- rock-salt NaBr [Fm-3m]: PW91 V/N 27.7 A^3/atom; vs experimental value: volume 26.65 Å³/atom (305 K, diffraction)